Simulation summary

rhombohedral BaZrB2O6 (space group #148) by HSE → total magnetic moment per atom 0.0 μB per atom
A15 Nb3Al (space group Pm-3n) by r²SCAN → K0 168 GPa; vs experimental value: bulk modulus 177 GPa (powder)
Sr3GeO5 (space group P4/ncc) by HSE → average volume per atom 16 Å3/atom
triclinic BeCu15B16PSe31 (space group #1) by r2SCANh → total magnetic moment per atom 0.0 μB per atom
orthorhombic Hf2CeN4 (space group #62) by r²SCAN → ρ 10.27 g/cm³, decomposition energy ΔEd (compound minus competing phases) 44 meV atom⁻¹, cohesive energy Ec 6.91 eV atom⁻¹
rhombohedral Zr2Sc3KS6 (space group #166) by r²SCAN → ρ 3.93 g/cm³, cohesive energy Ec 5.43 eV atom⁻¹, DOS(EF) 0.597 per eV per atom
Be3ReO2(OH)N2 (space group Pm), gap: HSE06, wavelength: 589, thickness: 500 by r2SCAN+rVV10 with independent particles and HSE06's gap → polarization anisotropy of the absorption onset 1.66 eV, optical absorption coefficient α at 589 nm 0.00 per μm, photovoltaic efficiency limit for an absorber thickness of 500 nm 2.1 %, independent-particle electronic dielectric constant 5.85
tetragonal Sn2IrLi5 (space group #115) by r²SCAN → average volume per atom 16 Å3/atom
monoclinic MoGaCd7Ag16Si7Te8Se24 (space group #8) by r2SCAN+rVV10 → E_form -0.3 eV atom⁻¹
triclinic Li20Sr10GeSi8O40 (space group #1) by HSE → total magnetic moment per atom 0.0 μB per atom
pyrochlore In2Pt2O7, (110) slab by r2SCAN+U → surface energy per unit area 1.8 J m⁻²
Heusler InNi2Mg by r²SCAN → ρ 7.45 g/cm³, cohesive energy Ec 3.53 eV atom⁻¹, DOS(EF) 0.572 per eV per atom
orthorhombic Mo3Cr2O12 by r2SCAN+U → maximum on-site magnetic moment 2.36 Bohr magnetons, saturation magnetisation μ_0M_s 0.00 T, energetic preference for ferromagnetism over the lowest-lying alternative ordering -9 meV per magnetic atom
triclinic RuBi23O37 (space group #1) by r²SCAN → average volume per atom 17 Å3/atom
cubic Rh (space group #213) by r²SCAN (remark: the magnetic order is undecided) → total magnetic moment per atom 0.3 μB per atom
monoclinic Cd6Te5S (space group #8), neutral cadmium vacancy, Cd-rich chemical potentials by r2SCAN+rVV10 → energy of formation 2.7 eV
Mo2Te3 (space group C2/m) by rev-vdW-DF2 → average volume per atom 25 Å3/atom
tetragonal RhFe (space group #129) by r²SCAN → maximum on-site magnetic moment 3.45 Bohr magnetons, saturation magnetisation μ_0M_s 1.88 T, absolute value of the spin polarization at EF 64 %, energetic preference for ferromagnetism over the lowest-lying alternative ordering 28.2 meV per magnetic atom; vs experimental value: RhFe (CsCl-type, Pm-3m): saturation moment per atom 1.85 μB (polycrystal, 52.0 at.% Rh; high-temperature ferromagnetic phase, extrapolated to 0 K, magnetization); RhFe (Pm-3m): ordered moment 3.3 μB (for Fe, neutron diffraction)
NdRuHgSi (space group P4/nmm) by r²SCAN → E_form -0.7 eV atom⁻¹
tetragonal Cu5Sm2Ba4SbO14 (space group #127) by r²SCAN (remark: 4f levels left out) → calculated band gap 0.0 eV
triclinic La7PmBi7O32I (space group #1) by r²SCAN → K0 116 GPa
Hf3TaWSi3N (space group P6322) by r²SCAN → K0 214 GPa
AlTaN2 (space group P63mc) by r²SCAN → K0 271 GPa
orthorhombic AlBeZnPN4 (space group #33) by r²SCAN → ρ 4.17 g/cm³, decomposition energy ΔEd (compound minus competing phases) -18 meV atom⁻¹, cohesive energy Ec 4.99 eV atom⁻¹